According to PBEsol, In2AlAs3 in I-4m2 (-3% uniaxial deformation along [110], cell otherwise fixed) has a minimum optical phonon frequency ω_min at the Γ point (imaginary modes negative) of 40.16 cm-1.
According to PBE, Al2AsSb in R3m ((0001)-plane biaxial strain: -0.8%) has an a-axis length of 4.197 angstrom, a unit-cell edge length c of 20.85 angstrom, a ρ_calc of 3.926 g/cm^3, a mean NN distance of 2.535 angstrom, a shortest Al nearest-neighbour distance of 2.487 angstrom and a distance from Al to its farthest first-shell neighbor of 2.688 angstrom.
According to LDA, 3R-tungsten(IV) sulfide (+2% [0001] uniaxial strain) has a harmonic mean of the directional hole effective masses of 0.695 m_e, an E_strain of 0.791 meV atom⁻¹ and a σ (uniaxial, tension positive) of 0.693 GPa. As measured, WS2 (single layer, P63/mmc) has a hole mass of 0.4 m_e (monolayer, film, 110 K, ARPES).
According to PBE, Mn2FeNi in P2/m (-1.6% biaxial strain in the (001) plane) (remark: doubtful) has a V/N of 11 Å^3/atom.
At the GFN1-xTB (tight binding) level, SiGe in I-4m2 shows a minimum optical phonon frequency ω_min at the Γ point (imaginary modes negative) of 72.42 cm-1.
At the PBEsol level, Cu2Sb-type dimanganese antimonide ((001)-plane biaxial strain: -2.4%) shows a net spin moment of 0.0 μB/atom. In the lab, unstrained Mn2Sb (P4/nmm) shows a saturation moment per atom of 0.627 μB (0 K, absolute saturation).
At the PBE level, NaCl-type holmium monobismuthide shows a net spin moment of 1.9 μB/atom.
According to PET-OMat-S (machine-learned potential), B2 CoFe has a structural energy difference relative to the C2/m form of -37.95 meV atom⁻¹.
According to PBEsol, MnFe2 in C2/m (ε_biax = +1.5% in the (001) plane, all other strains zero) has a N(E) within ~0.4 eV of EF of 1.171 states/eV per atom, a largest on-site spin moment of 1.587 Bohr magnetons and an average in-plane normal stress (+ tensile, − compressive) of 8.363 GPa.
At the HSE06@PBE level, GeZr2O6 in C2 (+1.5% uniaxial deformation along [001], cell otherwise fixed) shows a calculated lowest direct bandgap of 6.233 eV.
At the PBEsol level, In2GeSiO7 in Cm (remark: without LO-TO splitting) shows a maximum zone-center phonon frequency (no LO-TO splitting) of 1055 cm-1.
At the PBEsol level, TaNbO5 in P1 (P1 atomic arrangement with 67% mixed pairs) shows a formation enthalpy of -2.8 eV per atom.